DFT results

compound	space group	system	theory	average volume per atom [Å3/atom]	experiment
WC-type niobium nitride	-	-2% [112̄0] uniaxial strain	DFT (LDA)	10.4	unstrained NbN (P-6m2): volume = 10.44 Å³/atom (diffraction)
L12 LaPd₃	-	-	PET-OMAD-S (machine-learned potential)	17.6	volume = 18.85 Å³/atom (diffraction)
antifluorite potassium sulphide	-	-	DFT-PBEsol	33.0	volume = 33.65 Å³/atom (diffraction)
delafossite cuprous aluminate	R3̄m, no. 166	-	PET-OMAD-S (machine-learned potential)	9.9	volume = 10.04 Å³/atom (diffraction)
polar lithium osmate	-	-	PET-OMAD-S (machine-learned potential)	9.7	-
rocksalt tin arsenide	-	-	DFT-PBEsol	23.3	-
zincblende cadmium telluride	-	+2.25% biaxial strain parallel to (111)	DFT-PBEsol	34.8	unstrained CdTe (F-43m): volume = 34.01 Å³/atom (diffraction)
B2 MoW	Pm3̄m, no. 221	-	PET-OMAD-S (machine-learned potential)	15.5	-
AgZnP	F-43m	-	DFT-PBEsol	17.2	-
Li2CuP	P63/mmc	-	DFT (LDA)	12.5	volume = 13.67 Å³/atom (150 K, diffraction)
MoNb	P4/nmm, no. 129	superlattice, 2/2 stacking	MACE-MPA-0 (machine-learned potential)	16.8	-
zinc-blende BeSe	F-43m	-	PET-OMAD-S+D3(BJ) (machine-learned potential)	16.3	-
rock-salt TiC	Fm-3m	+0.8% biaxial strain in the (110) plane	MEAM (force field)	10.9	unstrained TiC (Fm-3m): volume = 10.13 Å³/atom (diffraction)
alpha-zirconium	-	-	EAM (force field)	23.2	volume = 23.28 Å³/atom (diffraction)
N₂ScTi	P4/mmm, no. 123	superlattice, 1/1 stacking	DFT-PBE	10.5	-
zincblende gallium arsenide	-	at p = 1 GPa	PET-OMat-S+D3(BJ) (machine-learned potential)	22.6	GaAs (F-43m) at ambient pressure: volume = 22.59 Å³/atom (diffraction)
AlRuTiW	F4̄3m, no. 216	-	DFT-PBEsol	14.5	-
zincblende cadmium sulphide	F4̄3m, no. 216	-	r²SCAN+D4	25.2	volume = 24.81 Å³/atom (diffraction)
In	I4/mmm	+1% biaxial strain in the (110) plane	DFT-PBEsol	25.5	unstrained In (I4/mmm): volume = 26.02 Å³/atom (diffraction)
α-alane (AlH₃)	-	-	DFT-PBE	8.9	AlH3 (Pnnm): volume = 9.52 Å³/atom (293 K, diffraction)
AlGaSb₂	P4̄m2, no. 115	-	DFT-PBE	30.4	-
gamma-VH2	Fm-3m	-	PW91	6.2	volume = 6.49 Å³/atom (diffraction)
Co₂MoRu	P4/mmm, no. 123	-	SevenNet-l3i5 (machine-learned potential)	12.5	-
InN₂Sc	R3̄m, no. 166	-	DFT-PBEsol	11.8	-
defect chalcopyrite CdIn2Te4	I-4	-	DFT-PBEsol	34.5	volume = 34.10 Å³/atom (diffraction)
As₂OSi₂	Cmc2₁, no. 36	-	PET-OMAD-S (machine-learned potential)	19.6	-
CaCuP	P63/mmc	-	DFT-r2SCAN	18.3	-
aluminum	Fm3̄m, no. 225	at p = 12 GPa	PET-OMat-S (machine-learned potential)	14.6	Al (Fm-3m) at ambient pressure: volume = 16.60 Å³/atom (diffraction)
rocksalt magnesium selenide	-	-1.5% [110] uniaxial strain	DFT-r2SCAN	20.2	-
AsB₂N	P4̄m2, no. 115	at p = 3 GPa	DFT (LDA)	9.1	-
cubic KTO	-	-1% biaxial strain parallel to (001)	DFT-PBEsol	12.5	unstrained KTaO3 (Pm-3m): volume = 12.69 Å³/atom (298 K, diffraction)
MoN₂W	Imm2, no. 44	-	DFT-PBEsol	10.0	-